Calculated properties

At the PET-MAD-S 1.6 (machine-learned potential) level, ordered ZnS₀.₇₅Te₀.₂₅ (Cm) shows a G_VRH of 30.20 GPa, a VRH Young's modulus of 78.54 GPa, a Poisson's ratio from the Hill-averaged bulk and shear moduli of 0.300, a longitudinal sound velocity vl (polycrystalline) of 4.778 km s⁻¹, an aggregate shear-wave velocity VS of 2.552 km s⁻¹ and a Debye characteristic temperature from elastic data of 304.2 K.

According to PBEsol+D3(BJ), KLiSnN2 (P-4m2) has a lowest zone-center optical phonon frequency (negative if imaginary) of 96.55 cm^-1.

At the PBEsol level, NaCl-type AgCl ((111) plane strained biaxially by +1.6%) shows a ΔE vs. the undeformed cell of 0.774 meV per atom and a mean in-plane stress (negative in compression) of 0.408 GPa.

At the PBE level, nickel silicide (NiSi) (Pmmn) (remark: without LO-TO splitting) shows a highest-frequency Γ mode without LO–TO splitting of 400 cm^-1. Experimentally, NiSi (Pnma) has a highest zone-centre phonon of 398 cm⁻¹ (film, Raman scattering at room temperature).

At the GW (G0W0 from PBE) level, aluminum arsenide (AlAs) ((001) plane strained biaxially by -4.5%) shows a calculated electronic band gap of 1.7 eV. As measured, unstrained AlAs (F-43m) has a band gap of 2.16 eV (298 K).

At the PBE level, wurtzite InAs (+1% uniaxial strain parallel to [11̄00]) shows a mean strain normal to the load axis of -0.273 %.

At the PBE+D3(BJ) level, ordered SnS₀.₇₅Se₁.₂₅ (Cm) (Cm ordering, 50% unlike pairs) shows a ΔEf of -0.4 eV/atom.

According to MACE-MPA-0 (machine-learned potential), lead gallium zirconium oxide (PbGa₂ZrO₆) (R32) has a lowest zone-center optical phonon frequency (negative if imaginary) of -259.7 cm^-1.

At the PBE+D3(BJ) level, Ga₂S₂Se (P3̄m1) shows a ΔEf of -0.4 eV/atom.

At the PBEsol level, manganese telluride (MnTe) (P6₃/mmc) (under 6 GPa) shows an a-axis length of 3.786 Å, a length of lattice vector c of 5.894 Å, a volumetric mass density of 8.285 g/cm3, an average nearest-neighbor distance of 2.636 Å, a d_min(Mn–first shell) of 2.636 Å and a maximum distance from Mn to its first-shell neighbors of 2.947 Å. Experimentally, MnTe (NiAs type, P63/mmc) at ambient pressure has a = 4.12, c = 6.69 Å. Experimentally, MnTe (hexagonal, P63/mmc) at ambient pressure has a density of 6 g/cm³ (298 K).

According to PBE, alpha-CsPbBr₃ (under 0.5 GPa) has an a-axis length of 5.959 Å, a volumetric mass density of 4.549 g/cm3, an average nearest-neighbor distance of 3.226 Å, a d_min(Pb–first shell) of 2.980 Å, a maximum distance from Pb to its first-shell neighbors of 2.980 Å and a ΔV/V0 of -2.494 %. When CsPbBr3 (cubic perovskite, Pm-3m) at ambient pressure is measured, a = 5.874 Å. When CsPbBr3 (orthorhombic, Pnma) at ambient pressure is measured, the density is 4.86 g/cm³.

At the PBEsol level, Hg5STe4 (R3m) shows an average volume per atom of 33 Å³/atom.

At the PW91 level, AlNbO₂Se₂ (Cmmm) shows a DOS within ~0.2 eV of EF of 0.394 states/eV per atom.

According to PET-OMat-S (machine-learned potential), In₇AlN₃Sb₅ (P3m1) has a lowest zone-center optical phonon frequency (negative if imaginary) of -208.3 cm^-1.

According to HSE06, sodium bismuth fluoride (NaBiF₆) (Fm3̄m) (in the unit cell of NaSbF₆) has a calculated min. direct gap of 5.070 eV.

At the r2SCAN level, ordered Si₀.₅Sn₀.₅ (I4̄m2) shows a DOS within ~0.2 eV of EF of 0.386 states/eV per atom and a mean Fermi velocity ⟨vF⟩ of 12.67 10⁵ m/s.